{"formula": "PbGe3Se2Te2", "sg": "Cm", "xc": "HISS", "atomic volume [Å³ per atom]": 27.5}
{"formula": "Cs2MgSiS4", "sg": "I-42m", "xc": "PBEsol", "atomic volume [Å³ per atom]": 27.4}
{"formula": "NaCrTiS4", "sg": "Cm", "xc": "HSE06", "atomic volume [Å³ per atom]": 20.5}
{"formula": "ScAgGa", "sg": "P-6m2", "xc": "vdW-DF2", "atomic volume [Å³ per atom]": 20.2}
{"formula": "Ti2AlN", "sg": "P63/mmc", "case": "+0.5% biaxial strain in the (0001) plane", "xc": "HSE06", "atomic volume [Å³ per atom]": 13.0}
{"formula": "AgCuCdSiTe4", "sg": "I-4", "case": "-1% biaxial strain in the (110) plane", "xc": "PBEsol", "atomic volume [Å³ per atom]": 28.5}
{"formula": "AgIn5", "sg": "P4/mmm", "xc": "PBEsol", "atomic volume [Å³ per atom]": 23.7}
{"formula": "CaO2", "sg": "Cmcm", "xc": "LDA", "remark": "doubtful: it relaxed to a cell whose proportions differ from the given one's by over 8%", "atomic volume [Å³ per atom]": 13.0}
{"formula": "Na2ZnSiTe4", "sg": "I-4", "xc": "PET-OMat-S (machine-learned potential)", "atomic volume [Å³ per atom]": 34.1}
{"formula": "CaWO4", "sg": "I41/a", "xc": "PET-OMAD-S (machine-learned potential)", "atomic volume [Å³ per atom]": 12.8, "lab value": "volume = 13.03 Å³/atom (diffraction)"}
{"formula": "Al4GaN5", "sg": "Immm", "xc": "r2SCAN+D3(BJ)-ATM", "atomic volume [Å³ per atom]": 8.4}
{"formula": "CdInPS", "sg": "R3m", "case": "uniaxial [0001] strain of +2.4%", "xc": "PET-OMAD-S (machine-learned potential)", "atomic volume [Å³ per atom]": 25.4}
{"formula": "HfZrSn2Se8", "sg": "I-4m2", "xc": "GAM", "atomic volume [Å³ per atom]": 28.9}
{"formula": "CdHgSeS", "sg": "Cc", "xc": "Stillinger-Weber (force field)", "atomic volume [Å³ per atom]": 26.4}
{"formula": "tetragonal BaO2", "sg": "I4/mmm", "case": "-3% biaxial strain in the (110) plane", "xc": "HSE06", "atomic volume [Å³ per atom]": 15.9, "lab value": "unstrained BaO2 (I4/mmm): volume = 16.33 Å³/atom (diffraction)"}
{"formula": "Rb2YScSe4", "sg": "P2/m", "case": "uniaxial [001] strain of -1.2%", "xc": "AM05", "atomic volume [Å³ per atom]": 28.5}
{"formula": "NaAgHgGeSSe3", "sg": "P1", "xc": "HSE06", "atomic volume [Å³ per atom]": 26.8}
{"formula": "NiCo2Pt", "sg": "P4/mmm", "xc": "LDA", "atomic volume [Å³ per atom]": 11.3}
{"formula": "BaNiF6", "sg": "R-3m", "case": "uniaxial [1-100] strain of +1%", "xc": "WC", "atomic volume [Å³ per atom]": 13.5}
{"formula": "TiRh2In", "sg": "Fm-3m", "xc": "MACE-MPA-0 (machine-learned potential)", "atomic volume [Å³ per atom]": 16.0}
{"formula": "CrB-type ZrSi", "xc": "LDA", "atomic volume [Å³ per atom]": 16.9, "lab value": "volume = 17.49 Å³/atom (diffraction)"}
{"formula": "CeFeGe3", "sg": "I4mm", "xc": "r2SCAN", "atomic volume [Å³ per atom]": 18.0}
{"formula": "ZrTaMoSi6", "sg": "P2", "xc": "SCAN", "atomic volume [Å³ per atom]": 14.6}
{"formula": "Zn9Li", "sg": "P4/mmm", "xc": "r2SCAN", "atomic volume [Å³ per atom]": 14.4}